Within SCAN, tantalum pentoxide (space group No. 65) (under biaxial strain of +0.8% in the (001) plane) (remark: doubtful) is found to have a me* of 0.42 m_e.
Within DFT-HSE06, CuPt-ordered GaP0.5As0.5 is found to have a computed direct gap Eg,dir of 1.585 eV. In experiments on GaP0.5As0.5 (alloy, F-43m), the smallest direct gap is 2.04 eV (polycrystal, 1e+17 carriers per cm³, 300 K, electroreflectance).
Within WC, a sheet of TiBr2 (remark: doubtful: the gap is so narrow that the bands may be inverted) is found to have a hole effective mass mh* harmonically averaged over directions of 1.793 m_e.
Within PET-OMat-S (machine-learned potential), Hf2TaTiN4 (space group No. 65) is found to have a lowest optical phonon frequency at Γ (imaginary shown as negative) of -67.20 1/cm.
SrMnSi3O9 (space group No. 188) was studied in PBE+U, where its net magnetic moment μ equals 0.00 μ_B/atom.
ε-gallium telluride was studied in PBE+D3(BJ), where its lowest optical phonon frequency at Γ (imaginary shown as negative) equals 20.59 1/cm.
Within PBE+SOC, Ni6GeSi (space group P4/mmm) (remark: doubtful) is found to have a density of states within about 0.2 eV of the Fermi energy of 0.471 states/eV per atom.
Within DFT-r2SCAN, Sn3SeTe2 (space group No. 139) ([001], [100] shear strain component = +1.8%) is found to have a computed VBM–CBM gap of 0.00 eV.
Within PET-OMat-S (machine-learned potential), RuNi2Si6 (space group P-3m1) (remark: without LO-TO splitting) is found to have a highest-frequency Γ mode without LO–TO splitting of 366 1/cm.
GePN3 (space group Amm2) (on the lattice of SnPN3) was studied in DFT-r2SCAN, where its lowest optical phonon frequency at Γ (imaginary shown as negative) equals 180.8 1/cm.
gallium phosphide (space group No. 166) was studied in revPBE, where its atomic volume equals 21.5 Å3/atom. In experiments on GaP (F-43m), the volume is 20.24 Å³/atom (diffraction).
Within PBE+D3(BJ), InGa5As6 (space group P3m1) (-2% uniaxial strain along [0001]) is found to have an atomic volume of 23.7 Å3/atom.
Within DFT-PBEsol, AuAsP2S7 (space group No. 5) is found to have a me* of 0.48 m_e.
FeCo2B (space group Pnma) was studied in DFT-PBE, where its unit-cell edge length a equals 5.259 Å, its unit cell dimension b equals 6.571 Å and its c lattice constant equals 4.406 Å.
Within DFT-PBE, AuGaTe2 (space group R3m) (on the lattice of AuInTe2) (remark: doubtful) is found to have a density of states within about 0.2 eV of the Fermi energy of 0.237 states/eV per atom.
Within PBEsol+D3, Ge3Si3N8 (space group Imm2) is found to have a me* of 0.37 m_e.
Within WC, WSSe (space group No. 156) is found to have a computed VBM–CBM gap of 0.61 eV. As measured, WSSe (P3m1) has an optical gap of 1.9 eV (film, 1 layer, 0 K, photoluminescence).
Hg2ZnS2Se (space group No. 156) (-3% strain applied along the [1-100] axis) was studied in PET-OMat-S (machine-learned potential), where its lowest optical phonon frequency at Γ (imaginary shown as negative) equals 24.38 1/cm.
ordered Mg0.5Zn0.5Al2O4 (space group No. 216) was studied in PBE0@PBE, where its computed VBM–CBM gap equals 7.13 eV.
Within DFT-r2SCAN, TaPt3 (space group No. 221) is found to have a single-crystal elastic constant C44 of 70.48 GPa, a polycrystalline Poisson's ratio ν (Hill average) of 0.380, an isotropic aggregate VP of 4.325 km/s, a transverse sound velocity vt of the polycrystalline aggregate of 1.903 km/s and a θD^el of 255.7 K.
Within WC, full-Heusler NbFe2Al is found to have a computed direct gap Eg,dir of 0.259 eV.
Rb2NiF6 (space group Fm-3m) was studied in DFT-PBE, where its atomic volume equals 17.8 Å3/atom. Experimentally, Rb2NiF6 (Fm-3m) has a volume of 16.83 Å³/atom (diffraction).
Within DFT-PBE, NaLaZr2O6 (space group I-42m) (+1.5% biaxial strain in the (001) plane) (remark: doubtful) is found to have a me* of 1.20 m_e.
Within DFT-r2SCAN, a sheet of Sb2Se2Te (+2.25% biaxial strain in its plane) is found to have a me* of 0.13 m_e.